Computed values

Compound, Symmetry, Case, measured, Method, Remark, Result
elpasolite Cs2NaBiF6, Fm-3m, "neutral F vacancy, 30-atom cell", -, r2SCAN, -, mean outward relaxation of the nearest neighbours around the defect 0.010 Å; largest displacement magnitude among host-lattice atoms 0.139 Å
Pt₈Ru (110) surface, I4/mmm, thickness t = 11.7 Å, -, PBEsol, -, vacuum work function 5.72 eV
Cu₂NbO₆V, R3, -, -, DD-RSH-CAM, -, calculated bandgap 1.86 eV
Br₄Cl₂Rb₂Te (101) surface, I4/m, thickness t = 18.3 Å, -, SCAN+rVV10, doubtful: it includes the strain energy of another functional's geometry, specific surface energy 0.11 J m-2
AgBa₂Si (112̄0) surface, R3m, thickness t = 4.6 Å, -, HSEsol, doubtful, electronic DOS in a window of about ±0.2 eV centered on the Fermi energy 0.545 states/eV per atom
CoMnZn₂, P4mm, "neutral Zn antisite on the Mn site (Zn_Mn), 32-atom supercell, elemental reference states", -, optPBE-vdW, doubtful: it includes the strain energy of another functional's geometry, defect formation energy 0.33 eV
CdMgSe₂, P4̄m2, "Br at the Se position (Br_Se), 1 of 16 replaced", -, PBEsol, -, calculated width of the largest electronic gap close to E_F 1.367 eV; calculated energy of the lowest unoccupied state relative to the highest occupied state 0.000 eV
CdCsF₅KRb, Imm2, -, -, r2SCAN, -, ΔH_f -2.81 eV per atom
Ca2RhIn3, P63/mmc, -, -, HSE06, -, electronic DOS in a window of about ±0.4 eV centered on the Fermi energy 0.408 states/eV per atom
Ga₃MgPt₄Sr₂, P4̄m2, "neutral Pt antisite on the Mg site (Pt_Mg), 40-atom simulation cell", -, PBEsol, -, electronic DOS in a window of about ±0.4 eV centered on the Fermi energy 0.428 states/eV per atom
Pd₂Si, Fm3̄m, -, -, PBEsol, -, lowest q = 0 optical phonon frequency ν_opt (minus sign if imaginary) 192.9 cm-1
W2MoSi5C8, R3m, "Ge substituting for C (site 1 of 8), 12.5% Ge", -, HSE06, -, electronic DOS in a window of about ±0.4 eV centered on the Fermi energy 0.282 states/eV per atom
Pt5Pd7, Cm, "neutral Pt vacancy (site 1 of 5), 36-atom cell, Pd-rich", -, PET-MAD-S 1.6 (machine-learned potential), -, defect formation energy 0.95 eV
Ag2O3, Fdd2, "Hf substituting for Ag, 1 in 12", -, optB88-vdW, -, calculated width of the largest electronic gap close to E_F 0.340 eV; calculated energy of the lowest unoccupied state relative to the highest occupied state 0.000 eV
AsCuPd₆ (100) surface, I4/mmm, thickness t = 6.1 Å, -, PBEsol, -, electronic DOS in a window of about ±0.2 eV centered on the Fermi energy 0.939 states/eV per atom
4H-Ag, -, -, volume 18.04 Å³/atom (diffraction), r2SCAN, -, atomic volume 17.3 Å³/atom
InAl3AsSb3, Pm, "neutral Sb vacancy (next to 2 Al and 2 In), 32-atom cell", -, PBEsol, -, calculated width of the largest electronic gap close to E_F 0.229 eV; calculated energy of the lowest unoccupied state relative to the highest occupied state 0.000 eV
Co₄GaSc₅ (110) surface, P4/mmm, thickness t = 8.8 Å, -, r2SCAN, -, calculated bandgap 0.00 eV
L12 Pt3In, Pm-3m, "Ir substituting for Pt, 1 in 24", -, PET-MAD-S 1.6 (machine-learned potential), -, substitution energy 0.89 eV
CaF₄Mg, C2/c, "neutral Cu interstitial (Cuᵢ), 24-atom simulation cell", -, PBEsol, -, calculated width of the largest electronic gap close to E_F 1.498 eV; calculated energy of the lowest unoccupied state relative to the highest occupied state 0.000 eV
MoPt₂, -, "(001) surface slab, ~12 Å thick, outermost Pt replaced by Au", -, PBEsol, -, mean nearest-neighbour distance 2.723 Å; separation of the outermost nuclei along the surface normal 11.17 Å; first-neighbor distance from a substitutional site to the film's host atoms 2.803 Å
Ga5P4Sb, Cm, "Cd substituting for Ga (site 3 of 5), 1 in 15", -, r2SCAN, -, cell parameter a 13.22 Å; lattice parameter b 3.885 Å; lattice constant c 9.789 Å; average nearest-neighbor distance at the 4-coordinate dopant site 2.615 Å; change in average atomic volume 0.906 %
CdCs₂Pb, Cmcm, "K at the Cs position (K_Cs), K doping level: 6.25%", -, r2SCAN, -, calculated width of the largest electronic gap close to E_F 0.426 eV; calculated energy of the lowest unoccupied state relative to the highest occupied state 0.426 eV
Ca₂Ge₂Pt, C2/m, "Pb at the Ge position (Pb_Ge) (4-fold site), 1 of 12 replaced", -, HSE06, -, substitution energy 0.60 eV
Al₃HfMn₈, P3m1, "Sn at the Al position (Sn_Al) (next to 3 Al, 1 Hf and 12 Mn), 1 of 9 replaced", -, r2SCAN, "doubtful: the cells may be in different spin or electronic states, so their differences needn't come from the stated change", electronic DOS in a window of about ±0.4 eV centered on the Fermi energy 0.850 states/eV per atom; spin polarization near the Fermi level -3.81 %; net spin magnetisation per cell 24.16 μ_B; largest local magnetic moment (spin contribution) 2.942 μ_B
Li₆O₆U (101̄1) surface, R3̄m, thickness t = 15.5 Å, -, r2SCAN, -, valence band maximum below the vacuum level 4.96 eV
perovskite CaFeO₃ (100) surface, Pnma, thickness t = 10.5 Å, -, PBEsol+DMFT, -, max. long-lived d moment (PM state) 3.766 μ_B; maximum equal-time d-shell moment 3.920 μ_B
Co2FeSi, Fm-3m, "Pt substituting for Si, 1 in 8", -, r2SCAN, -, cell parameter a 5.610 Å; average nearest-neighbor distance at the 8-coordinate dopant site 2.539 Å; change in average atomic volume 0.667 %
Nb2RhAl3, P63/mmc, -, -, HSE06, -, K_0 178 GPa
CrO₅PZn, P1̄, "neutral O-site vacancy (V_O) (site 1 of 3), 32-atom simulation cell", -, HSE06, -, calculated width of the largest electronic gap close to E_F 2.945 eV; calculated energy of the lowest unoccupied state relative to the highest occupied state 2.945 eV; net spin magnetisation per cell 0.000 μ_B; largest local magnetic moment (spin contribution) 2.628 μ_B
Cd2HgTe3, Cmc21, "(010) surface, 11.9 Å film", -, r2SCAN+rVV10, -, conduction band minimum below the vacuum level 4.07 eV
AlCoHf (101̄0) surface, P6̄2m, thickness t = 5.9 Å, -, LDA, doubtful: it includes the strain energy of another functional's geometry, specific surface energy 2.67 J m-2